Simulation summary

(110) Fr₂NiCl₆ surface (space group Fm3̄m), film 7.3 angstroms in thickness by HISS+SOC → E_vac − E_VBM 8.06 eV
(112̄0) KLuO₂ surface (space group R3̄m), film 10.1 angstroms in thickness by GGA-PBEsol → E_vac − E_VBM 3.60 eV
LuH2Br (space group R-3m), sheet, 1 layer by r2SCAN+D4+SOC → E_vac − E_VBM 4.90 eV
Tl₅BiTe₄, thin film exposing the (110) face, around 9 Å in thickness, indices relative to the ordered structure's axes, outermost Tl exchanged for Ag by HSE06 hybrid DFT → E_vac − E_VBM 5.02 eV
InGaSe2 (space group P3m1), sheet, 2 layers by DFT-LDA → E_vac − E_VBM 5.87 eV
(112̄0) Ba₂SnTe₃ surface (space group P3̄m1), film 4.8 angstroms in thickness by r2SCAN meta-GGA → E_vac − E_VBM 4.22 eV
MgGeO₃, thin film exposing the (110) face, ~8 Å thick by r2SCAN meta-GGA → E_vac − E_VBM 6.56 eV
(001) monoclinic CsSnCl₃ surface, film 23.0 angstroms in thickness by r2SCAN meta-GGA → E_vac − E_VBM 5.98 eV; vs experiment: CsSnCl3 (Pm-3m): ionisation energy 6.44 eV (film, UPS aligned with DFT DOS)
(100) BeCd₃S₄ surface (space group I4̄2m), film 14.0 angstroms in thickness by r2SCAN+rVV10 → E_vac − E_VBM 6.39 eV
Fr₂SnI₄, thin film exposing the (100) face, around 9 Å in thickness, indices relative to the ordered structure's axes, outermost I exchanged for Br by HISS → E_vac − E_VBM 5.18 eV
Ge₃As₂P (space group C2/m), nanosheet, thickness of 2 layers by DFT-LDA → E_vac − E_VBM 5.16 eV
(010) TlHfSe₂Cl surface (space group P2₁/m), film 11.3 angstroms in thickness by HSE06 hybrid DFT → E_vac − E_VBM 5.95 eV
(010) double perovskite La₂MnNiO₆ surface (space group P2₁/c), film 10.8 angstroms in thickness by PBEsol+U → E_vac − E_VBM 5.67 eV
(010) BaHfSe₃ surface (space group Cmcm), film 10.7 angstroms in thickness by HSE06 hybrid DFT → E_vac − E_VBM 4.94 eV
(112̄0) Hg₃Zn₂Te₅ surface (space group R3m), film 4.5 angstroms in thickness by HSE06 hybrid DFT → E_vac − E_VBM 5.64 eV
(010) Al₂O₃ surface (space group P2₁/c), film 18.0 angstroms in thickness by rSCAN → E_vac − E_VBM 7.68 eV
(010) MnSbS₂Cl surface (space group Pnma), film 7.5 angstroms in thickness by HSE06 hybrid DFT (remark: not the ground state) → E_vac − E_VBM 6.28 eV
(100) dittmarite-type KH₂NiPO₅ surface, film 5.5 angstroms in thickness by GGA-PBEsol → E_vac − E_VBM 4.89 eV
HfTe₅ (space group Cm), nanosheet, thickness of 3 layers by r2SCAN+D3(BJ) (remark: doubtful) → E_vac − E_VBM 4.66 eV
CuAsO₂ (space group P1̄), nanosheet, thickness of 2 layers by HSE06+D3(BJ) → E_vac − E_VBM 5.23 eV
(001) EuH₂ surface (space group Pnma), film 13.8 angstroms in thickness by HSE06 hybrid DFT → E_vac − E_VBM 2.65 eV
(001) FrCdI₃ surface (space group C2/m), film 18.2 angstroms in thickness by GGA-PBEsol → E_vac − E_VBM 5.79 eV
Ba2InO3Cl (space group P4/nmm), (100) surface, 8.4 Å film by GGA-PBEsol → E_vac − E_VBM 4.83 eV
(010) CaWO₄ surface (space group P2/c), film 17.3 angstroms in thickness by HSE06 hybrid DFT → E_vac − E_VBM 8.04 eV